| Compound | Symmetry | Functional | Calculated least direct gap [eV] | lab value |
|---|---|---|---|---|
| trigonal AlSiTe3 | P-31m | r2SCAN+D4 | 1.59 | - |
| monoclinic Pb2Al2O5 | C2/c | HSE06 | 4.19 | - |
| tetragonal InSn2I5 | I4/mcm | HSE06 | 1.99 | - |
| monoclinic NbO2F | P2_1 | HSE06 | 3.83 | NbO2F (alloy, Pm-3m): band gap = 3.29 eV (UV-vis diffuse reflectance) |